According to PET-OMat-S (machine-learned potential), ordered Rb0.5Na0.5ZnP (space group P-3m1) has a lowest zone-center optical phonon frequency (negative if imaginary) of 57.89 cm-1, a lattice thermal conductivity (κxx + κyy + κzz)/3 at 300 K of 2.734 W/m·K, a κph(300 K) perpendicular to the c axis of 3.699 W/m·K, a c-axis lattice thermal conductivity at 300 K of 0.802 W/m·K and an isotropic average of the lattice thermal conductivity tensor at 300 K in the absence of isotopic disorder of 2.786 W/m·K.
According to GGA-PBEsol, PdInAgCu (space group P4mm) (remark: doubtful: the cell is unstable against strain in DFT) has an elastic constant C11 of 109.8 GPa, an elastic constant C12 of 127.9 GPa, an elastic constant C13 of 119.2 GPa, an elastic constant C33 of 154.6 GPa and an elastic constant C44 of 42.03 GPa.
According to PET-OMat-S (machine-learned potential), Hg4BeSe2Te3 (space group Imm2) has an incompressibility of 41 GPa.
According to HSE, BAl4PSb4 (space group R3m) has a computed smallest direct gap of 0.378 eV.
At the GGA-PBEsol level, AuCuHgGeS4 (space group I-4) (remark: without LO-TO splitting) shows a highest Γ-point phonon frequency of 349 cm-1.
At the PET-MAD-S 1.6 (machine-learned potential) level, ordered Ga0.25Al0.75P0.5Sb0.5 (space group R3m) (shear strain of +2.4% between the [11-20] and [1-100] directions) (remark: without LO-TO splitting) shows a highest Γ-point phonon frequency of 433 cm-1.
At the GGA-PBEsol level, Zn3S2Te (space group P6_3mc) (remark: doubtful: the gap is so narrow that the bands may be inverted) shows a hole effective mass (harmonic mean over directions) of 0.270 m_0.
According to PET-MAD-S 1.6+D3(BJ) (machine-learned potential), Cd3ZnS4 (space group R3m) has a lattice thermal conductivity (κxx + κyy + κzz)/3 at 300 K of 6.020 W/m·K, a κph(300 K) perpendicular to the c axis of 6.467 W/m·K and an isotropic average of the lattice thermal conductivity tensor at 300 K in the absence of isotopic disorder of 6.213 W/m·K.
At the MACE-MPA-0 (machine-learned potential) level, TlCdSbCl6 (space group P312) shows an elastic constant C44 of 4.88 GPa, a polycrystalline Poisson's ratio ν (Hill average) of 0.339, a polycrystalline longitudinal sound velocity of 2.472 km/s, a vt (polycrystal) of 1.221 km/s and a Debye temperature derived from elastic moduli of 126.1 K.
According to PET-OMAD-S+D3(BJ) (machine-learned potential), ordered AlP0.5Sb0.5 (space group R3m) has a volume of 23.7 Å³/atom.
According to r²SCAN, ordered Cd0.5Hg0.25Zn0.25Se (space group Amm2) has a formation enthalpy of -0.64 eV/atom.
According to rVV10, Se5S3 (space group P1) (at p = 4 GPa) (remark: without LO-TO splitting) has a highest Γ-point phonon frequency of 381 cm-1.
According to GGA-PBEsol, Zr2Cd (space group P6_3/mmc) (remark: without LO-TO splitting) has a highest Γ-point phonon frequency of 180 cm-1.
At the GGA-PBEsol level, Pt2Si (space group I4/mmm) (uniaxial [001] strain of +1%) shows a lowest zone-center optical phonon frequency (negative if imaginary) of 131.0 cm-1, a basal-plane ρe-ph at 300 K of 4.705 μΩ·cm, a phonon resistivity ρph parallel to c at T = 300 K of 3.386 μΩ·cm, an electron-phonon interaction constant lambda of 0.251 and a 300 K electron mean free path of 35.20 nm. Measurements on Pt2Si (I4/mmm) find a resistivity of 35.2 μΩ cm (film, 295 K, four-point probe).
At the optB88-vdW level, Ta3NbAsN3 (space group Cm) (remark: doubtful: it includes the strain energy of another functional's geometry) shows a formation enthalpy of -0.98 eV/atom.
According to r2SCAN+D3(BJ), HfSnSe4 (space group P2/m) (using the HfTiSe4 cell parameters) has a lowest zone-center optical phonon frequency (negative if imaginary) of 44.98 cm-1.